Crystal; Space group; observed; Functional; Theoretical widest band gap in the vicinity of the Fermi level [eV]; Theoretical energy gap between occupied and unoccupied states [eV]
K2SeS2; Cc; -; PBE0@PBE; 2.697; 2.697
ZrTiO4; Pmc21; ZrTiO4 (alloy, Pbcn): band gap 3.65 eV (diffuse reflectance at room temperature); GGA-PBEsol; 2.791; 2.791